Computed values

PBE+D3(BJ) run on BiSbS₃ in #160, 2D slab, 2 layers (remark: doubtful) finished: electron affinity (EA) = 5.28 eV
GGA-PBE run on L12 La3In in Pm-3m finished: DOS within ~0.2 eV of EF = 1.407 states/eV per atom, Fermi-surface average of vF = 2.812 10⁵ m/s
HSE06@PBE run on bismuth orthoniobate in #13 finished: calculated maximum gap around the Fermi energy = 3.724 eV, calculated highest occupied to lowest unoccupied eigenvalue gap = 3.724 eV [experiment: BiNbO4 (phase not stated): band gap = 2.6 eV]
GGA-PBEsol run on B1 strontium monotelluride finished: static dielectric constant κ = 11.5
HSE06 run on galena (lead sulphide), (001) slab, 11.8 Å film finished: valence band maximum below the vacuum level = 4.74 eV [experiment: PbS (Fm-3m): ionisation energy = 5 eV (photoemission threshold)]
r²SCAN run on PbSn₄Se₅ in #139, (100) slab, 8.6 Å film finished: valence band maximum below the vacuum level = 4.74 eV
GGA-PBEsol run on HfMoN2 in P-6m2, (11-20) surface, 4.4 Å film finished: specific surface energy = 2.59 J m⁻²
GGA-PBE run on ordered Ge₀.₅Si₀.₅O₂ in #4, (001) slab, 14.3 Å film finished: valence band maximum below the vacuum level = 8.09 eV
HSE06@PBE run on Al₆TeSe₃S₂, 2D slab finished: calculated E_gap = 2.74 eV
PBE+D3(BJ) run on hexagonal cadmium(II) sulfide, Cl_S, 1 in 18 (remark: doubtful: it includes the strain energy of another functional's geometry) finished: ΔE_sub = 0.64 eV
optB86b-vdW run on C49 HfSi2 in Cmcm finished: DOS within ~0.4 eV of EF = 0.267 states/eV per atom
HSE06 run on LiC in #71, B_C, 1 in 16 (remark: doubtful) finished: calculated maximum gap around the Fermi energy = 2.194 eV
GGA-PBEsol run on NiAl2 in P-3m1, (11-20) surface, 5.6 Å film finished: average nearest-neighbour interatomic distance = 2.362 Å, slab thickness d between the centres of the outermost atoms = 4.320 Å, shortest interatomic distance d_min = 2.317 Å
PET-OMAD-S (machine-learned potential) run on Ge in P43212 finished: volume = 20.2 Å^3/atom [experiment: volume = 20.45 Å³/atom (diffraction)]
GGA-PBE run on Ga4SeS5 in P1 finished: E_form = -0.65 eV/atom
GGA-PBEsol run on SrBiO₂I in #63 finished: volume = 22.5 Å^3/atom [experiment: volume = 22.80 Å³/atom (diffraction)]